Computed values

tetragonal Zr2CuGa5 (I4/mmm), point defect H_i | DFT (r2SCAN) | Eb of one added H atom -0.62 eV | change in cell volume induced by one extra hydrogen atom 4.6 Å³ | Δμ_tot of the cell upon incorporation of a single H atom 0.00 μB
orthorhombic ZrP2S7 (Fddd) | r2SCAN+rVV10 | magnetization M 0.00 μ_B/atom
monoclinic Li2GeO3 (C2/m) | hybrid DFT (HSE06) | calculated minimum direct band gap 6.62 eV [lab value: Li2GeO3 (Cmc21): optical gap = 6.0 eV]
cubic Cd3PCl3 (Pm-3m) | r2SCAN+rVV10 | V/N 22.8 Å³ per atom [lab value: Cd3PCl3 (P-3m1): volume = 25.71 Å³/atom (diffraction)]
tetragonal Ba3Lu2O5Se (P4/mmm) | r2SCAN, of the electrons alone | real part of the refractive index 2.108 | birefringence Δn 0.028
triclinic Li3MgTaO5 (P-1) | GW (G0W0@r2SCAN) | calculated energy band gap 6.88 eV
orthorhombic K2SnO2 (P212121) | DFT (r2SCAN) | heat of formation -1.56 eV/atom
orthorhombic ThTc2B2(111) surface (Fddd) | RPBE | non-dissociative N2 adsorption energy with the RPBE functional -0.98 eV
tantalum-doped WS2 with a dopant concentration of 10^20.23 cm⁻³, annealed at 425 °C after growth at 900 °C, an anion share of 0.3 and a hydrogen partial pressure of 10^−3.5 bar | HSE06 with charged-cell correction (remark: hydrogen from H2 or its compound with the anion, whichever gives it the lower chemical potential) | acceptor ionization energy 0.189 eV
trigonal LaTi3SnSb3 (P3m1) | DFT (r2SCAN) | density 6.30 g/cm³ | E_hull (compound itself excluded from the hull) 142 meV atom⁻¹ | cohesive energy of the solid 4.23 eV/atom | total density of states (TDOS) at EF 0.52 per eV per atom
800 °C-grown ZnSe + 11% ZnTe alloy (anion share 0.5, As dopant at 10^17.3 atoms/cm³) | HSE (33% exact exchange) defect energies in mass action | log10 p (cm^-3) 12.43
Hg3TeO6 (Ia-3) | DFT (r2SCAN) | V/N 15.7 Å³ per atom [lab value: volume = 14.97 Å³/atom (diffraction)]